DFT results

According to DFT (LDA), CoMg$_4$O$_5$ (R-3m) (remark: doubtful: it includes the strain energy of another functional's geometry) has a formation energy per atom of -2.60 eV per atom. According to DFT (LDA), the (11-20) surface of NiCoSi$_4$ (R-3m) (5.6 Å thick film) has a surface energy per unit area of 1.95 J m-2. According to EAM (force field), CuCo (C2/m) has a Voigt–Reuss–Hill shear modulus of 61.39 GPa, an E$_{VRH}$ of 160.7 GPa, a Poisson's ratio from the Hill-averaged bulk and shear moduli of 0.309, an isotropic aggregate V$_P$ of 4.998 km/s, a transverse elastic wave velocity in the polycrystal of 2.628 km/s and an elastic Debye temperature θ$_D$ of 388.3 K. At the WC level, L12 FeNi$_3$ (Pm-3m) shows an electronic DOS in a window of about ±0.2 eV centered on the Fermi energy of 0.755 states/eV per atom, a mean carrier speed at the Fermi energy of 3.227 10⁵ m/s, a spin polarization near the Fermi level of -59.33 % and a maximum local spin moment of 2.891 μB. Measurements on it find an ordered moment of 2.97 μB (Cu3Au type (L1_2), for Fe, 298 K, neutron diffraction and magnetization). According to DFT-r2SCAN, a (11-20) surface slab of Al$_2$InN$_3$ (roughly 10 angstroms thick, using the ordered phase's crystallographic axes, outermost indium atoms replaced by scandium) has an ionisation energy of 4.60 eV. At the PBE+D3(BJ) level, TaAsBr (R3m) shows an a-axis length of 3.443 Å, a unit-cell edge length c of 18.90 Å, a volumetric mass density of 8.621 g/cm³, an average nearest-neighbor distance of 2.601 Å and an average interlayer distance d of 6.301 Å. At the PBE+D3(BJ) level, TiSSe (R3m) (remark: doubtful) shows an electronic DOS in a window of about ±0.2 eV centered on the Fermi energy of 0.314 states/eV per atom. According to DFT-PBE, TiHfN (Pmn2$_1$) has a formation energy per atom of -1.25 eV per atom. At the DFT-PBEsol level, Pd substituting for Cu in AlCu (R-3m) (1 in 16) shows an electronic DOS in a window of about ±0.4 eV centered on the Fermi energy of 0.320 states/eV per atom. At the vdW-DF-C09 level, the (001) surface of beta-manganese monoboride (4.1 Å thick film) (remark: doubtful: it includes the strain energy of another functional's geometry) shows a surface energy per unit area of 3.88 J m-2. At the DFT-PBE level, alpha-titanium (P6$_3$/mmc) shows an average volume per atom of 17.3 Å3/atom. In the lab, it shows a volume of 17.64 Å³/atom (diffraction). At the DFT-PBE level, EuBa$_3$O$_4$ (Pm-3m) shows a Voigt–Reuss–Hill shear modulus of 39.30 GPa, an E$_{VRH}$ of 99.91 GPa, a maximum zone-centre phonon frequency ω$_{max}$ of the modelled cell of 223.7 cm⁻¹, a maximum local spin moment of 6.722 μB, a Poisson's ratio from the Hill-averaged bulk and shear moduli of 0.271 and an isotropic aggregate V$_P$ of 4.431 km/s. At the DFT-PBEsol level, Al-site Si (SiAl) in Al$_2$Ga$_4$P$_5$N (C2) (1-in-6 replacement) shows a substitutional energy of 1.35 eV. At the DFT-PBE level, Ni$_2$FeO$_4$ (Fd-3m) (remark: doubtful) shows an electronic DOS in a window of about ±0.4 eV centered on the Fermi energy of 0.814 states/eV per atom. At the DFT-PBE level, tistarite (titanium(III) oxide) shows a volumetric mass density of 4.520 g/cm³, an average nearest-neighbor distance of 2.023 Å, an a-axis length of 5.107 Å, a unit-cell edge length c of 14.03 Å and a Ti–neighbour distance averaged over the 6 closest atoms of 2.052 Å. When Ti2O3 (R-3c) is measured, the density is 4.53 g/cm³ (298 K) and a = 5.16, c = 13.57 Å. According to r2SCAN+rVV10, a two-dimensional structure of Sb$_4$Se$_3$Te$_3$ (Cm) (1L) (remark: doubtful) has an E$_{vac}$ − E$_{CBM}$ of 4.29 eV. At the DFT-PBEsol level, the (10-10) surface of NbTaN$_2$ (P-3m1) (7.6 Å thick film) shows a theoretical energy band gap of 0.00 eV. According to PBE0@PBE, a two-dimensional structure of Ga$_3$AlTe$_2$SeS (remark: doubtful) has an E$_{vac}$ − E$_{CBM}$ of 3.42 eV. At the PET-OMAD-S (machine-learned potential) level, rocksalt potassium hydride shows a Voigt–Reuss–Hill shear modulus of 10.78 GPa, an E$_{VRH}$ of 25.75 GPa, an elastic stiffness coefficient c$_{11}$ of 30.97 GPa, an elastic stiffness coefficient c$_{12}$ of 5.63 GPa, an elastic stiffness coefficient c$_{44}$ of 9.67 GPa and a Poisson's ratio from the Hill-averaged bulk and shear moduli of 0.195. According to rVV10, the (10-10) surface of wurtzite cadmium selenide (3.7 Å thick film) has an E$_{vac}$ − E$_{CBM}$ of 3.92 eV. Measurements on CdSe (hexagonal, P63mc) find an electron affinity of 4.95 eV. At the DFT-r2SCAN level, Nb$_4$CN (P2$_1$/m) shows an a-axis length of 4.920 Å, a lattice parameter b of 3.127 Å, a unit-cell edge length c of 10.84 Å and a conventional unit-cell parameter β of 90.08 degrees. At the DFT (LDA) level, a two-dimensional structure of manganese phosphorus trisulfide (C2/m) (number of layers: 2) (remark: not the ground state) shows a magnetization M of 0.99 μB/atom. At the AM05 level, the (10-10) surface of 1T-platinum ditelluride (10.5 Å thick film) shows a surface energy per unit area of 0.65 J m-2. At the r2SCAN+D4 level, the (11-20) surface of Al2O3 (R-3) (7.2 Å film) shows an ionisation energy of 7.57 eV.